{"compound": "NiTi2ZrSi4", "space_group": "Pm", "method": "PET-OMat-S (machine-learned potential)", "bulk modulus [GPa]": 140}
{"compound": "lithium niobate-type TiMgO3", "method": "GGA-PBEsol", "bulk modulus [GPa]": 171, "measured": "TiMgO3 (R-3): bulk modulus = 161 GPa (single crystal, high-pressure single-crystal X-ray diffraction)"}
{"compound": "ordered Ba0.5Sr1.5PdAg3Ga4", "space_group": "Fmm2", "method": "PET-MAD-S 1.6 (machine-learned potential)", "bulk modulus [GPa]": 61}
{"compound": "GaAlSe3", "space_group": "Cmc21", "method": "r2SCAN+D3(BJ)", "bulk modulus [GPa]": 38}
{"compound": "GaAlIn4Zr6", "space_group": "I4/mmm", "method": "GGA-PBEsol", "bulk modulus [GPa]": 106}
{"compound": "NiMg2Si", "space_group": "P6_3/mmc", "method": "PET-OMat-S (machine-learned potential)", "bulk modulus [GPa]": 79}
{"compound": "MgCd2Y3Cu3", "space_group": "Amm2", "method": "r²SCAN", "bulk modulus [GPa]": 73}
{"compound": "V8Cr3W", "space_group": "C2/m", "method": "SevenNet-l3i5 (machine-learned potential)", "bulk modulus [GPa]": 204}
{"compound": "In5Te2SeS2", "space_group": "R-3m", "method": "PET-OMAD-S (machine-learned potential)", "bulk modulus [GPa]": 52}
{"compound": "Zn2HgS3", "space_group": "Pmm2", "method": "GGA-PBEsol", "bulk modulus [GPa]": 72}
{"compound": "Zn3Hg2CdTe6", "space_group": "P31m", "method": "Stillinger-Weber (force field)", "bulk modulus [GPa]": 48}
{"compound": "Pd2PtTe3Se3", "space_group": "R3", "method": "rVV10", "bulk modulus [GPa]": 60}